DFT results

HSE06 gives MoWSeTe2S (No. 156) ((0001) biaxial strain, ε = +0.5%) a calculated min. direct gap of 1.181 eV.

PBEsol predicts that yttrium metaborate (YB3O6) (No. 72) ((100) biaxial strain, ε = +2.4%) has an orientationally averaged effective hole mass (harmonic average) of 2.125 m_0, a strain energy Es of 12.97 meV per atom and a mean in-plane normal stress in the tension-positive convention of 8.509 GPa.

PBEsol gives Cd4CuAs3 (No. 187) (external pressure of 3 GPa) a lattice parameter a of 4.681 Å, a c lattice constant of 8.559 Å, a theoretical density of 7.545 g/cm3, a mean nearest-neighbour (NN) spacing of 2.711 Å, a shortest bond length from Cd to its first coordination sphere of 2.689 Å and a longest Cd–X distance (X = first-shell neighbor) of 3.136 Å.

PET-OMat-S (machine-learned potential) predicts that FeRuLu2Si2 (No. 115) has a G_VRH of 57.82 GPa, a Young's modulus (Voigt–Reuss–Hill average) of 146.2 GPa, an elastic constant C11 of 186.0 GPa, an elastic constant C12 of 63.60 GPa, an elastic constant C13 of 71.77 GPa and an elastic constant C33 of 148.6 GPa.

PBE gives BeZn2S2Te (Imm2) a lowest ω_opt(Γ) (< 0 if imaginary) of 71.09 1/cm, a mean high-frequency relative permittivity of 6.681 and an orientationally averaged refractive index in the long-wavelength limit of 2.585.

PBE predicts that CsCl-type MgAu has a DOS near EF (about ±0.2 eV) of 0.280 states/eV per atom, a mean Fermi speed of 12.98 10⁵ m/s, a G_VRH of 30.35 GPa, a Young's modulus (Voigt–Reuss–Hill average) of 81.06 GPa, an elastic constant C11 of 101.1 GPa and an elastic constant C12 of 72.59 GPa.

PBE predicts that GaZn4AgOs2 (No. 166) (cell parameters taken from Os2MgZn4Ga) has a calculated band-gap energy of 0.00 eV.

r2SCAN+D4 predicts that AlIn3N4 (No. 6) ((100) biaxial strain, ε = -1.5%) has an electron effective mass m* of 0.11 m_0.

PBEsol predicts that Al2CuIr (No. 186) (+2.4% axial strain in the [1-100] direction) has a mean lateral strain ε_lat of -0.665 %.

PBE predicts that NiCoGeSi (No. 4) (+3% axial strain in the [010] direction) has a DOS near EF (about ±0.2 eV) of 0.469 states/eV per atom.

PBE predicts that TiHfBN (No. 160) ((0001) biaxial strain, ε = +0.5%) has a strain along the (0001) plane normal of -0.328 %.

LDA gives HfMoTe4 (No. 187) (remark: doubtful: it includes the strain energy of another functional's geometry) an E_f of -0.44 eV atom⁻¹.

PBE+D3(BJ) predicts that disilver sulfide (Ag2S) (No. 225) (cell parameters taken from Na2S) has a calculated band-gap energy of 0.00 eV. As measured, unstrained Ag2S (monoclinic, P21/c) has a band gap of 1.0 eV.

PBEsol predicts that rock-salt manganous sulfide (remark: not the ground state; without LO-TO splitting) has a highest-frequency Γ mode without LO–TO splitting of 263 1/cm. Measurements on it find a highest zone-centre phonon of 185 cm⁻¹ (rock salt, infrared reflectance).

revTPSS predicts that cubic dipotassium hexabromorhenate (remark: not the ground state) has a highest spin moment of any atom of 2.367 Bohr magnetons.

PBEsol predicts that Y2SrTiO6 (R32) has a cell volume per atom of 14.5 Å³ per atom.

PBE predicts that CoRh (No. 166) has a DOS near EF (about ±0.2 eV) of 1.488 states/eV per atom, a mean Fermi speed of 3.465 10⁵ m/s, a spin polarisation near the Fermi level of -30.75 % and a highest spin moment of any atom of 1.868 Bohr magnetons.

PBE gives Mg3HgO4 (Cmmm) (remark: without LO-TO splitting) a highest-frequency Γ mode without LO–TO splitting of 545 1/cm.

rev-vdW-DF2 gives nickel trialuminide (NiAl3) (No. 166) ((0001) biaxial strain, ε = -1.5%) a DOS near EF (about ±0.2 eV) of 0.307 states/eV per atom and a mean Fermi speed of 7.486 10⁵ m/s.

PBE+SOC predicts that rock-salt stannous telluride ((110) biaxial strain, ε = -1%) has a cell volume per atom of 33.0 Å³ per atom. Experimentally, unstrained SnTe (Fm-3m) has a volume of 31.55 Å³/atom (diffraction).

PBEsol gives Nb3HfN4 (No. 166) (external pressure of 6 GPa) a lattice parameter a of 3.097 Å, a c lattice constant of 30.38 Å, a theoretical density of 10.14 g/cm3, a mean nearest-neighbour (NN) spacing of 2.186 Å, a shortest bond length from N to its first coordination sphere of 2.170 Å and a longest N–X distance (X = first-shell neighbor) of 2.204 Å.

PBEsol predicts that GaP (R-3m) (+1.2% biaxial strain in the (0001) plane) (remark: without LO-TO splitting) has a highest-frequency Γ mode without LO–TO splitting of 454 1/cm. Experiment gives unstrained GaP (zinc blende, F-43m) a highest zone-centre phonon of 367 cm⁻¹ (Raman spectroscopy).

PBE predicts that Ti3SrCa2O9 (No. 38) (under uniaxial strain of -4.5% in the [100] direction, other dimensions fixed) has an electron effective mass m* of 0.63 m_0.

PBEsol gives Zn2MgS3 (No. 156) a compression modulus of 71 GPa.